- Ba₇Fe₆S₁₄ [C2/c, No. 15]: r²SCAN+rVV10 volume per atom 25 A^3/atom [experimental value: volume 25.48 Å³/atom (diffraction)]
- TiPdPtZn [I4̄m2, No. 119]: DFT (r2SCAN) volume per atom 15 A^3/atom
- Li₂VHO₂ [P3̄m1, No. 164]: DFT (r2SCAN) volume per atom 9 A^3/atom
- SrSe₃ [P4̄2₁m, No. 113]: r²SCAN+rVV10 volume per atom 26 A^3/atom
- BaNp(PO4)2 [C2/c]: r²SCAN+U volume per atom 13 A^3/atom
- Tl₂CaNpS₄ [P2/m, No. 10]: r²SCAN+rVV10 volume per atom 26 A^3/atom
- Sc₂Zr₃Ge₄ [P2₁/c, No. 14]: DFT (r2SCAN) volume per atom 20 A^3/atom
- C₈H₄O₄Zn [P2₁/c, No. 14]: r²SCAN+rVV10 volume per atom 10 A^3/atom
- YSbTe [P4/nmm, No. 129]: r²SCAN+rVV10 volume per atom 28 A^3/atom
- AgScGeS₃ [Pnma, No. 62]: DFT (r2SCAN) volume per atom 21 A^3/atom
- Ti₆Nb₅Au [Immm, No. 71]: DFT (r2SCAN) volume per atom 17 A^3/atom
- La₂Co₃NiAs₄ [P4̄m2, No. 115]: DFT (r2SCAN) volume per atom 17 A^3/atom